Calculated properties

1. InGaPSb (space group R3m): SevenNet-l3i5+D3(BJ) (machine-learned potential) formation energy -0.06 eV per atom
2. Ti4VSn3 (space group I4/mmm): DFT (PBEsol) atomic volume 17.6 Å³/atom
3. ordered Rb$_{0.5}$Na$_{2.5}$As (space group No. 71), ε$_{biax}$ = +1% in the (010) plane: DFT (PBEsol) strain-induced change in total energy 0.356 meV/atom, mean in-plane stress σ$_{∥}$ (positive = tensile) 0.327 GPa
4. Ba$_{5}$SnS$_{6}$ (space group No. 12), (100) biaxial strain, ε$_{∥}$ = +3%, ε$_{⊥}$ = 0: HSE06 hybrid DFT avg. NN distance r$_{NN}$ 3.166 Å, shortest Ba–neighbor distance in the first coordination shell 3.196 Å, longest Ba bond length in the first coordination shell 3.329 Å
5. MoCu12 (space group Im-3): r2SCAN meta-GGA electronic density of states near the Fermi level (within about 0.4 eV) 0.532 states/eV per atom
6. HfVSn$_{2}$S$_{8}$ (space group No. 156), ↑↓↑↓ spin stacking of (10-10) planes: HSE06+D3(BJ) atomic volume 20.5 Å³/atom
7. NbVO$_{4}$ (space group No. 31): DFT (PBEsol) net magnetization 0.33 Bohr magnetons per atom
8. C$_{14}$H$_{10}$N$_{2}$ (space group No. 14): rVV10 atomic volume 9.0 Å³/atom [lab value: volume 9.51 Å³/atom (296 K, diffraction)]
9. Hf$_{6}$Bi$_{2}$As (space group No. 189): r2SCAN meta-GGA electronic density of states near the Fermi level (within about 0.2 eV) 0.636 states/eV per atom, polycrystalline shear modulus in the Voigt-Reuss-Hill approximation 46.22 GPa, modulus of elasticity (Hill average) 122.5 GPa, C11 171.3 GPa, C12 100.2 GPa, C13 85.85 GPa
10. HfAuSiAs (space group No. 129): DFT (PBEsol) formation energy -0.46 eV per atom
11. Cs$_{3}$RbIr$_{2}$Cl$_{2}$Br$_{10}$ (space group No. 25), external pressure of 8 GPa: HSE06 hybrid DFT (remark: doubtful: the run may have ended in a false, metastable or unconverged electronic or spin state) net magnetization 0.00 Bohr magnetons per atom
12. tetragonal Mo5Si3 (space group I4/mcm), at 2 GPa: DFT (PBEsol) electronic density of states near the Fermi level (within about 0.4 eV) 0.644 states/eV per atom
13. CrRu (space group No. 221): r2SCAN meta-GGA electronic density of states near the Fermi level (within about 0.2 eV) 1.339 states/eV per atom, mean carrier speed at the Fermi energy 2.746 10⁵ m/s, electron spin polarization in an energy window around E$_{F}$ 87.09 %, polycrystalline shear modulus in the Voigt-Reuss-Hill approximation 57.93 GPa, modulus of elasticity (Hill average) 159.4 GPa, C11 240.0 GPa
14. AuSbSe (space group No. 12), external pressure of 4 GPa: r2SCAN meta-GGA atomic volume 24.0 Å³/atom
15. Ba$_{3}$SiO (space group No. 74): DFT (PBEsol) polycrystalline shear modulus in the Voigt-Reuss-Hill approximation 16.66 GPa, modulus of elasticity (Hill average) 44.21 GPa, Poisson's ratio (Voigt–Reuss–Hill average) 0.327, isotropic aggregate V$_{P}$ 3.572 km s⁻¹, polycrystalline shear wave velocity 1.811 km s⁻¹, Debye temperature Θ$_{D}$ from the average sound velocity 194.9 K
16. Mg$_{2}$CdZnS$_{4}$ (space group No. 156), ε$_{biax}$ = +1.2% in the (0001) plane: HSE06 hybrid DFT unit-cell edge length a 4.049 Å, unit-cell edge length c 25.89 Å, crystal density 3.204 g/cm³, avg. NN distance r$_{NN}$ 2.434 Å, shortest Zn–neighbor distance in the first coordination shell 2.353 Å, longest Zn bond length in the first coordination shell 2.439 Å
17. CuPt-ordered GaP$_{0.5}$As$_{0.5}$, external pressure of 1 GPa: DFT (PBEsol) conduction-band effective mass 0.10 mₑ
18. chalcopyrite AgGaS$_{2}$, ε$_{biax}$ = +1.6% in the (110) plane: HSE06 hybrid DFT calculated bandgap energy 2.21 eV [lab value: unstrained AgGaS2 (I-42d): band gap 2.7 eV (77 K, photoluminescence excitation)]
19. MgHgCdSe$_{3}$ (space group No. 156), constrained to the MgHgCdS$_{3}$ lattice: r2SCAN meta-GGA hole eff. mass (directional harmonic avg.) 0.303 mₑ
20. Mg2AgAlSe4 (space group I-42m): EV93 conduction-band effective mass 0.21 mₑ
21. MnHfSb$_{2}$ (space group No. 164): DFT (PBEsol) electronic density of states near the Fermi level (within about 0.2 eV) 0.679 states/eV per atom, mean carrier speed at the Fermi energy 3.708 10⁵ m/s, electron spin polarization in an energy window around E$_{F}$ -4.14 %, polycrystalline shear modulus in the Voigt-Reuss-Hill approximation 46.92 GPa, modulus of elasticity (Hill average) 116.3 GPa, C11 106.0 GPa
22. Mo$_{2}$Ni (space group No. 140), ε$_{biax}$ = +1.6% in the (001) plane: DFT (PBEsol) atomic volume 13.9 Å³/atom
23. ZnIn$_{4}$P$_{4}$S (space group No. 160): SevenNet-0 (machine-learned potential) K$_{0}$ 55 GPa
24. Y$_{3}$Sc$_{2}$GaN$_{6}$ (space group No. 25): MVS (remark: doubtful) conduction-band effective mass 0.26 mₑ